Computed values

monoclinic Cr2RuSb6 (P21/c, no. 14)
functional: r2SCAN+rVV10
calculated min. direct gap: 0.31 eV

monoclinic InMoO6 (P21/m, no. 11)
functional: r2SCAN+rVV10
density: 4.33 g cm⁻³
energy relative to competing phases: 51 meV/atom
cohesive energy (E_coh): 4.82 eV per atom

tetragonal Na2MgPb (P4/nmm, no. 129), (101) face
functional: r²SCAN
surface energy per unit area: 0.35 J m⁻²

cubic MnCoPtSi (F-43m, no. 216)
functional: r²SCAN
maximum local moment m_max: 3.79 μ_B
magnetization: 1.34 T
magnitude of the spin polarisation of the Fermi-level density of states: 99 %
energy of the lowest non-ferromagnetic order relative to the ferromagnetic state: 59.5 meV per magnetic atom

triclinic AuRuF7 (P-1, no. 2)
functional: r2SCAN+rVV10
calculated min. direct gap: 1.19 eV

trigonal ZnScNb2N5 (P3m1, no. 156)
functional: r²SCAN
total magnetic moment per atom: 0.00 μ_B/atom

tetragonal TiTcO4 (I-4m2, no. 119)
functional: r2SCAN+U
formation energy from the elements: -2.44 eV per atom

trigonal Cs3Sb2I9 (P-3m1, no. 164)
functional: an optimally tuned hybrid (PBE-based)
tuned fraction of short-range exact exchange: 41.2 %
second central moment of the Wannier function used in the tuning procedure: 2.54 Å²

triclinic Cu2Zr6O13 (P-1, no. 2), NSP calculation
functional: r²SCAN
calculated bandgap energy: 1.72 eV

tetragonal Ba3CdZnSc2As2O5 (I-4m2, no. 119), (001) face
functional: r²SCAN
remark: may be polar
surface energy per unit area: 0.95 J m⁻²

Cs4PtAu2 (I-42d)
functional: r²SCAN
total magnetic moment per atom: 0.00 μ_B/atom

monoclinic SrN (C2/m, no. 12)
functional: HSE
calculated min. direct gap: 1.12 eV

Nb2VSe9 (P-1)
functional: r2SCAN+rVV10
formation energy from the elements: -0.72 eV per atom

Ge3MoSe6 (P1)
functional: r2SCAN+rVV10
density: 5.17 g cm⁻³
energy relative to competing phases: 21 meV/atom
cohesive energy (E_coh): 3.83 eV per atom

hexagonal Sc4Co3B4 (P6/mmm, no. 191), (10-11) face
functional: r²SCAN
work function Φ: 3.66 eV

Cr2GeTe3 (P21/m)
functional: r2SCAN+rVV10
formation energy from the elements: -0.35 eV per atom

tetragonal Fe3RuAl4 (I4/mmm, no. 139), double counting: fixed, bands: r2scan, kelvin: 300
functional: r2SCAN+DMFT at 300 K with a fixed double counting
relative DMFT spectral weight of the magnetic ions at the poorer gap edge (taken as 0 for no gap or a gap set by a wide band): 0.00 %

orthorhombic TeO2 (Pnma, no. 62)
functional: HSE
calculated min. direct gap: 4.38 eV
experiment: TeO2 (alpha-TeO2 (paratellurite), P41212): smallest direct gap = 3.79 eV (powder, diffuse reflectance spectroscopy)

tetragonal TaVWCrAgAl (P4/nmm, no. 129)
functional: r²SCAN
volume per atom: 15.3 Å3/atom

triclinic LaVS4 (P1, no. 1)
functional: r2SCAN+rVV10
remark: the magnetic order is undecided
total magnetic moment per atom: 0.03 μ_B/atom

monoclinic In3NbS6 (Cm, no. 8)
functional: r2SCAN+rVV10
maximum local moment m_max: 0.46 μ_B
magnetization: 0.00 T
energy of the lowest non-ferromagnetic order relative to the ferromagnetic state: -25 meV per magnetic atom

hexagonal Zr2Nb2Mn3 (P6/mmm, no. 191)
functional: r²SCAN
total magnetic moment per atom: 0.36 μ_B/atom

monoclinic Cs2TlErBr6 (P21/c, no. 14)
functional: r2SCAN+rVV10
density: 4.77 g cm⁻³
energy relative to competing phases: 17 meV/atom

tetragonal Na2CdOF2 (I4/mmm, no. 139)
functional: HSE
calculated bandgap energy: 1.75 eV